formula, symmetry, case, theory, average volume per atom [Å³ per atom], experiment
L10 MnRh, P4/mmm, -, DFT (PBE), 13.3, volume = 13.75 Å³/atom (diffraction)
SrMgSi, Pnma, -, DFT (r2SCAN), 25.3, -
Ta5OsB4, P4/m, ISPIN = 1, DFT (PBE), 12.3, -
Na2UTe2O10, C2/m, -, DFT (r2SCAN), 13.9, -
KHSO4, P212121, -, DFT (r2SCAN), 14.7, KHSO4 (Pbca): volume = 13.95 Å³/atom (diffraction)
Cu3TaSe2S2, Cmm2, -, DFT (r2SCAN), 21.7, -
Rb4ZnO3, P-1, -, DFT (PBE), 24.3, -
Cu2MgTiO4, C2/c, -, DFT (r2SCAN), 11.3, -
Zr2Cd4O, P-3m1, -, DFT (r2SCAN), 19.1, -
Ba3Sr6Pd, I4/m, -, DFT (r2SCAN), 53.6, -
Rb2TlAgS2, C2, -, DFT (r2SCAN), 34.1, -
ZnNi(CN)2, C2/c, -, DFT (r2SCAN), 15.2, -